First-principles data

SevenNet-l3i5 (machine-learned potential) gives KLaHf2O6 (P4/mmm) a bulk modulus B0 of 166 GPa.
rev-vdW-DF2 predicts that Ge2InGaTe5 (P3m1) (-1% biaxial strain in the (0001) plane) (remark: doubtful: the k-mesh, or the interpolation on it, may be too coarse) has a density of electronic states g(E) within roughly 0.2 eV on either side of the Fermi level of 0.378 states/eV per atom.
Experimentally, unstrained ScAlO3 (Pnma) has a volume of 9.30 Å³/atom (293 K, diffraction). PET-OMat-S (machine-learned potential) gives ScAlO3 (#161) (-1.6% (0001) biaxial strain) an average volume per atom of 9.8 Å³/atom.
PBEsol predicts that Nb4VSe8 (#194) (pressurized to 8 GPa) has a density of electronic states g(E) within roughly 0.4 eV on either side of the Fermi level of 0.376 states/eV per atom, a degree of spin polarisation around EF of 38.60 % and a maximum spin magnetic moment on a single atom of 1.308 μB.
PBE predicts that rock-salt InN (Fm-3m) has an isotropic shear modulus μ (Hill approximation) of 94.33 GPa, a Hill Young's modulus EH of 234.0 GPa, a single-crystal elastic constant C11 of 247.4 GPa, a single-crystal elastic constant C12 of 101.5 GPa, a single-crystal elastic constant C44 of 112.0 GPa and a VRH Poisson's ratio of 0.240.
PBE predicts that Zr4GaAlC2 (#187) has a density of electronic states g(E) within roughly 0.2 eV on either side of the Fermi level of 0.341 states/eV per atom.
Experimentally, Pd3Fe (Pm-3m) has a saturation moment per atom of 1.1 μB (magnetic induction). TPSS gives L12 Pd3Fe (#221) a magnetic moment of 1.09 Bohr magnetons per atom.
PBE gives Sc2AlP3 (P-6m2) a formation energy from the elements of -0.99 eV atom⁻¹.